Calculations on rhombohedral YCuF6 (#148) with DFT-r2SCAN yield a maximum spin magnetic moment on a single atom of 1.266 μ_B.
Calculations on a Sn atom occupying a Hg lattice site (Sn_Hg) in stannite Cu2HgSiTe4 (substitution level 1/4) with PBEsol+D3(BJ) yield a maximum spin magnetic moment on a single atom of 0.000 μ_B.
With DFT-r2SCAN, we obtain for MoF5 (C2/c) a maximum spin magnetic moment on a single atom of 0.585 μ_B.
With SOGGA, we obtain for tetragonal spinel GeCu2O4 a maximum spin magnetic moment on a single atom of 0.547 μ_B. In the lab, it shows an ordered moment of 0.89 μB (for Cu, 2 K, neutron powder diffraction).
With AM05, we obtain for orthorhombic CoNi2Cu3Al6 (#65) (remark: doubtful: the smearing may have much effect on the result) a maximum spin magnetic moment on a single atom of 0.001 μ_B.
With DFT-HSE06, we obtain for a (1 1 0)-oriented cubic Fr3FeF6 surface (#225) (13.5 Å thick layer) a maximum spin magnetic moment on a single atom of 4.269 μ_B.
With DFT-r2SCAN, we obtain for an As atom occupying a Sn lattice site (As_Sn) in tetragonal Sn2TiO4 (#135) (substitution level 1/8) a maximum spin magnetic moment on a single atom of 0.277 μ_B.
Calculations on orthorhombic SmRhO3 (#62) with DFT-HSE06 yield a maximum spin magnetic moment on a single atom of 4.878 μ_B.
Calculations on the (100) surface of KH2MnPO5 (Pmn21) (8.5 Å film) with LDA+U (remark: not the ground state) yield a maximum spin magnetic moment on a single atom of 4.667 μ_B.
Calculations on the (001) surface of NdAsO4 (I41/a) (5.7 Å film) with SCAN+rVV10 yield a maximum spin magnetic moment on a single atom of 2.599 μ_B.
Calculations on Na2MoCl2F4 (C2/m) with DFT (LDA) yield a maximum spin magnetic moment on a single atom of 1.569 μ_B.
With PBEsol+SOC, we obtain for a (1 1 0)-oriented cubic Ba2PoMnO6 surface (#225) (5.8 Å thick layer) (remark: not the ground state) a maximum spin magnetic moment on a single atom of 2.499 μ_B and a maximum on-site orbital magnetic moment (absolute value) of 0.010 μ_B.